Calculated properties

We ran GGA-PBEsol on scandia (No. 12) (lattice parameters set to Ga2O3 values) (remark: doubtful: a control may not isolate what it is meant to, or may not be quite as described) and found that its lowest optical phonon at the zone centre (negative if imaginary) is 134.1 cm⁻¹ and its mean electronic relative permittivity is 4.880. Experimentally, unstrained Sc2O3 (Ia-3) has an electronic permittivity of 4 (from n squared).
We ran r2SCAN+rVV10 on PtIrNiMn (No. 47) and found that its volume is 13.2 Å³/atom.
We ran HSEsol+SOC on indium(I) selenide (No. 164) (remark: without LO-TO splitting) and found that its highest zone-center phonon is 127 cm-1.
When Al2Ga3InSb6 (No. 25) is calculated with LDA, the theoretical smallest direct gap is 0.262 eV.
When ordered RbAuSe0.5Te0.25S0.25 (No. 44) is calculated with LDA, the volume is 30.1 Å³/atom.
When CuAuRb2Se2 (No. 12) (-2% uniaxial strain parallel to [001]) is calculated with GGA-PBEsol, the volume is 33.2 Å³/atom.
When SnSeS (No. 10) is calculated with HSE06+D3(BJ), the theoretical band gap is 1.51 eV. Experiment gives SnSeS (alloy, P-3m1) a band gap of 1.59 eV (nanostructure, diffuse reflectance).
We ran GGA-PBEsol on Al2Fe7 (No. 164) ((0001) in-plane biaxial strain of +3.6%) (remark: without LO-TO splitting) and found that its highest zone-center phonon is 358 cm-1.
When Y2PdZnO6 (R-3) is calculated with MACE-MPA-0+D3(BJ) (machine-learned potential), the formation energy is -2.32 eV/atom.
We ran HISS on NiLaO4 (No. 2) (+2% uniaxial strain parallel to [001]) and found that its volume is 12.8 Å³/atom.
When CoNi5 (P-6m2) is calculated with PET-OMat-S (machine-learned potential), the shear modulus (Hill average) is 82.73 GPa, the Young's modulus (Hill average) is 217.8 GPa, the elastic constant C11 is 329.0 GPa, the elastic constant C12 is 146.3 GPa, the elastic constant C13 is 116.9 GPa and the elastic constant C33 is 361.0 GPa.
When ordered In0.6Ga0.4Sb (No. 160) is calculated with GGA-PBEsol, the volume is 32.2 Å³/atom.
When GeSi5 (No. 119) is calculated with GGA-PBEsol, the lowest optical phonon at the zone centre (negative if imaginary) is 107.4 cm⁻¹, the mean lattice thermal conductivity at 300 K is 55.49 W/(m K), the lattice thermal conductivity across the c axis at 300 K is 60.69 W/(m K) and the mean lattice thermal conductivity at 300 K with a single isotope of each element is 60.59 W/(m K).
When Bi2ScS4Br (No. 12) is calculated with DD-PBE0+SOC, the theoretical smallest direct gap is 2.253 eV.
We ran HSE on SrLi2GeS2Se2 (C2) (+1% biaxial strain in the (001) plane) and found that its theoretical band gap is 2.61 eV.
When Ni5Pt (No. 187) ((0001) in-plane biaxial strain of +0.75%) is calculated with HSEsol, the theoretical band gap is 0.00 eV.
We ran GGA-PBEsol on LaYAl2 (Amm2) and found that its density of states within about 0.2 eV of the Fermi level is 1.009 states/eV per atom, its mean Fermi velocity is 2.240 10⁵ m/s, its shear modulus (Hill average) is 23.25 GPa, its Young's modulus (Hill average) is 60.80 GPa, its Drude plasma energy (mean over directions) is 2.329 eV and its resistivity times mean free path, ρλ (mean over directions) is 24.59 10⁻¹⁶ Ω m².
When ordered Pb2ZnS1.5Se1.5 (No. 156) is calculated with GGA-PBEsol, the density is 6.091 g/cm³, the mean distance to the nearest neighbour is 2.596 Å, the lattice constant a is 4.000 Å, the lattice constant c is 25.43 Å and the mean distance from the Pb site to its 4 nearest neighbours is 2.894 Å.
We ran HSE on scandium tantalate (No. 65) and found that its formation energy is -3.30 eV/atom.
When ordered CuIn0.5Al0.5Te2 (No. 82) is calculated with MS2 (remark: doubtful: it includes the strain energy of another functional's geometry), the formation energy is -0.29 eV/atom.
We ran HSE on MgTiCuZn (F-43m) (at 15 GPa) (remark: without LO-TO splitting) and found that its highest zone-center phonon is 340 cm-1.
When Zr3TiN (Pm-3m) is calculated with GGA-PBEsol, the density of states within about 0.2 eV of the Fermi level is 0.979 states/eV per atom, the shear modulus (Hill average) is 83.16 GPa, the Young's modulus (Hill average) is 210.5 GPa, the elastic constant C11 is 254.2 GPa, the elastic constant C12 is 97.55 GPa and the elastic constant C44 is 86.56 GPa.
When TiSnPtS6 (P3m1) (on the lattice of HfSnPtS6) is calculated with rVV10 (remark: without LO-TO splitting), the highest zone-center phonon is 336 cm-1.
We ran LDA on AuNb (No. 51) and found that its formation energy is -0.17 eV/atom.